Computed values

Task: estimate the DFT (r2SCAN) result for a Sn substitutional on In in rhombohedral InGa₃BP₅ in R3m, #160 (1 out of 7).
Answer: lattice constant a 3.799 Å, lattice constant c 47.00 Å, mean distance from the doped site to its 4 nearest neighbours 2.471 Å and change in volume per atom -0.039 %

Q: What does DFT (r2SCAN) give for a Ga substitutional on Ge in orthorhombic lanthanum monogermanide (LaGe) in Pnma, #62 (doped with 25% gallium)?
A: The lattice constant a is 8.533 Å, the lattice constant b is 4.167 Å, the lattice constant c is 6.120 Å, the mean distance from the doped site to its 2 nearest neighbours is 2.646 Å and the change in volume per atom is 0.697 %.

Q: What does r2SCAN+D3(BJ) give for a Si substitutional on P in alpha-CuP₂O₄H₄ (doped with 25% silicon) (remark: doubtful)?
A: The lattice constant a is 7.006 Å, the lattice constant b is 5.291 Å, the lattice constant c is 6.126 Å and the change in volume per atom is -0.691 %.

Q: What does DFT (r2SCAN) give for Se substituting for P (site 1 of 2) in Mg2Sn2P3As in C2 (1 in 12)?
A: The lattice constant a is 13.29 Å, the lattice constant b is 5.892 Å, the lattice constant c is 5.996 Å, the mean distance from the doped site to its 4 nearest neighbours is 2.673 Å and the change in volume per atom is 1.157 %.

Q: What does DFT (r2SCAN) give for a Ge substitutional on Sb in hexagonal scandium hafnium antimonide Sc₃Hf₂Sb₃ in P6₃/mcm, #193 (1 out of 12)?
A: The lattice constant a is 8.429 Å, the lattice constant c is 5.785 Å, the mean distance from the doped site to its 11 nearest neighbours is 3.024 Å and the change in volume per atom is -1.031 %.

Task: estimate the hybrid DFT (HSE06) result for a Ga substitutional on Sc in rhombohedral Sc₆TeO₁₂ in R3̄, #148 (1 out of 12).
Answer: lattice constant a 9.233 Å, lattice constant c 8.686 Å, mean distance from the doped site to its 6 nearest neighbours 2.078 Å and change in volume per atom -0.605 %

Q: What does DFT (r2SCAN) give for V8Sn in I4/mmm?
A: The lattice constant a is 9.131 Å, the lattice constant c is 3.067 Å, the density is 6.835 g/cm³, the mean distance to the nearest neighbour is 2.516 Å and the shortest distance between two atoms is 2.397 Å.

Task: estimate the DFT (r2SCAN) result for a Ti substitutional on Zr (17-fold site) in hexagonal zirconium cobalt antimonide Zr₅CoSb₃ in P6₃/mcm, #193 (1 out of 20).
Answer: lattice constant a 8.601 Å, lattice constant c 5.763 Å, mean distance from the doped site to its 2 nearest neighbours 2.434 Å and change in volume per atom -0.721 %

Q: What does DFT (r2SCAN) give for an As substitutional on In in trigonal indium antimonide (InSb) in P3m1, #156 (1 out of 18)?
A: The lattice constant a is 4.624 Å, the lattice constant c is 7.609 Å, the mean distance from the doped site to its 4 nearest neighbours is 2.822 Å and the change in volume per atom is 0.010 %.

Task: estimate the DFT (r2SCAN) result for an I substitutional on S (site 1 of 5) in a sheet of TiMo₂S₅Se (1 out of 15).
Answer: lattice constant a 3.264 Å, lattice constant b 17.12 Å, height between the outermost atoms 3.590 Å, mean distance from the doped site to its 3 nearest neighbours 2.756 Å and change in area per atom 1.206 %

Task: estimate the DFT (r2SCAN) result for an O substitutional on N in monoclinic La₃NTe₃ in C2/m, #12 (1 out of 4).
Answer: lattice constant a 8.846 Å, lattice constant b 13.06 Å, lattice constant c 7.902 Å, mean distance from the doped site to its 4 nearest neighbours 2.419 Å and change in volume per atom -0.705 %

Task: estimate the DFT (r2SCAN) result for Ag substituting for Sr (site 2 of 2) in NaSr2TlCl6 in R3 (1 in 8).
Answer: lattice constant a 7.396 Å, lattice constant c 19.48 Å, mean distance from the doped site to its 6 nearest neighbours 2.670 Å and change in volume per atom -2.746 %

Q: What does r2SCAN+D3(BJ) give for an In substitutional on Sn (site 3 of 4) in trigonal TaSn₄S₇Se₃ in P3m1, #156 (1 out of 12)?
A: The lattice constant a is 3.641 Å, the lattice constant c is 30.21 Å, the mean distance from the doped site to its 6 nearest neighbours is 2.662 Å and the change in volume per atom is -0.218 %.

Q: What does hybrid DFT (HSE06) give for Cd2B2O5 in P-1?
A: The lattice constant a is 3.476 Å, the lattice constant b is 6.402 Å and the lattice constant c is 9.941 Å.
As measured, it has a = 3.449, b = 6.36, c = 9.95 Å (X-ray structure determination, on the paper's own axes).

Task: estimate the DFT (r2SCAN) result for an Ag substitutional on Ta in wolframite-type gallium tantalate in P2/c, #13 (1 out of 8).
Answer: lattice constant a 4.586 Å, lattice constant b 5.565 Å, lattice constant c 4.976 Å, mean distance from the doped site to its 6 nearest neighbours 2.019 Å and change in volume per atom -0.158 %

Task: estimate the DFT (r2SCAN) result for monoclinic lithium monophosphide (LiP) in P2₁/c, #14.
Answer: lattice constant a 5.600 Å, lattice constant b 4.948 Å and lattice constant c 10.24 Å
Experiment gives it a = 5.582, b = 4.94, c = 10.255 Å (on the paper's own axes).

Task: estimate the DFT (r2SCAN) result for a S substitutional on I in a sheet of cadmium iodide (CdI₂) (1 out of 24).
Answer: lattice constant a 4.278 Å, height between the outermost atoms 3.573 Å, mean distance from the doped site to its 3 nearest neighbours 2.623 Å and change in area per atom -0.433 %

Q: What does DFT (r2SCAN) give for hexagonal rubidium potassium arsenide Rb₂KAs in P6₃/mmc, #194?
A: The lattice constant a is 5.885 Å and the lattice constant c is 10.85 Å.

Q: What does DFT-PBEsol give for orthorhombic plutonium platinum silicide PuPt₂Si₂ in Cmme, #67 (remark: not the ground state)?
A: The lattice constant a is 5.887 Å, the lattice constant b is 5.918 Å and the lattice constant c is 9.801 Å.

Q: What does DFT (r2SCAN) give for a Si substitutional on As (site 1 of 2) in tetragonal Ca₈As₅Se in I4̄, #82 (1 out of 10)?
A: The lattice constant a is 8.941 Å, the lattice constant c is 8.912 Å, the mean distance from the doped site to its 8 nearest neighbours is 3.148 Å and the change in volume per atom is 0.453 %.

Q: What does DFT (r2SCAN) give for orthorhombic lanthanum platinum gallium silicide La₂Pt₄Ga₃Si in C222, #21?
A: The lattice constant a is 5.958 Å, the lattice constant b is 6.359 Å and the lattice constant c is 10.15 Å.

Task: estimate the HSE06+D3 result for monoclinic lead manganese bromide PbMnBr₄ in P2/m, #10.
Answer: lattice constant a 6.393 Å, lattice constant b 4.090 Å, lattice constant c 7.370 Å, density 5.017 g/cm³, mean distance to the nearest neighbour 2.773 Å and β of the conventional cell 92.07 °

Task: estimate the DFT-PBEsol result for a Se substitutional on O (5-fold site) in monoclinic magnesium metavanadate (MgV₂O₆) in C2/m, #12 (1 out of 36).
Answer: lattice constant a 10.18 Å, lattice constant b 3.401 Å, lattice constant c 6.999 Å, mean distance from the doped site to its 5 nearest neighbours 2.609 Å and change in volume per atom 1.963 %

Q: What does DFT (r2SCAN) give for a Si substitutional on Ga in orthorhombic gallium vanadate (GaVO₄) in Pnc2, #30 (doped with 12.5% silicon)?
A: The lattice constant a is 4.746 Å, the lattice constant b is 4.396 Å, the lattice constant c is 5.515 Å, the mean distance from the doped site to its 6 nearest neighbours is 1.816 Å and the change in volume per atom is -1.722 %.

Task: estimate the DFT (r2SCAN) result for monoclinic ruthenium nickel germanide Ru₄NiGe₅ in C2/m, #12.
Answer: lattice constant a 12.63 Å, lattice constant b 4.260 Å, lattice constant c 5.212 Å, density 10.15 g/cm³, mean distance to the nearest neighbour 2.574 Å and β of the conventional cell 105.4 °

Task: estimate the r2SCAN+D3(BJ) result for Nb2SiSSe in P3m1.
Answer: lattice constant a 3.541 Å, lattice constant c 8.981 Å, density 5.531 g/cm³, mean distance to the nearest neighbour 2.530 Å and mean distance from Se to its 3 nearest neighbours 2.638 Å

Q: What does DFT (r2SCAN) give for a Cl substitutional on Se (site 2 of 5) in trigonal Cd₃Zn₃Se₅Te in P3m1, #156 (1 out of 15)?
A: The lattice constant a is 4.264 Å, the lattice constant c is 20.78 Å, the mean distance from the doped site to its 4 nearest neighbours is 2.858 Å and the change in volume per atom is 2.148 %.

Q: What does DFT (r2SCAN) give for tetragonal YSc₂Pt₉ intermetallic in P4/mmm, #123?
A: The lattice constant a is 4.022 Å and the lattice constant c is 12.04 Å.

Task: estimate the DFT (r2SCAN) result for Pd substituting for Pt in RuPtNi2 in P4/mmm (1 in 8).
Answer: lattice constant a 2.641 Å, lattice constant c 7.144 Å, mean distance from the doped site to its 12 nearest neighbours 2.636 Å and change in volume per atom -0.148 %

Task: estimate the hybrid DFT (HSE06) result for rhombohedral yttrium lutetium oxide YLuO₃ in R3c, #161.
Answer: lattice constant a 5.708 Å, lattice constant c 14.97 Å, density 7.357 g/cm³, mean distance to the nearest neighbour 2.198 Å and shortest distance between two atoms 2.190 Å

Q: What does DFT (r2SCAN) give for a Cu substitutional on Ni in cubic PdNi₄In intermetallic in F4̄3m, #216 (doped with 3.12% copper)?
A: The lattice constant a is 6.719 Å, the mean distance from the doped site to its 6 nearest neighbours is 2.393 Å and the change in volume per atom is 0.176 %.

Task: estimate the DFT (r2SCAN) result for monoclinic hafnium sulfide Hf₂S₃ in C2/m, #12.
Answer: lattice constant a 6.212 Å, lattice constant b 10.74 Å, lattice constant c 6.277 Å, density 7.611 g/cm³, mean distance to the nearest neighbour 2.513 Å and β of the conventional cell 109.2 °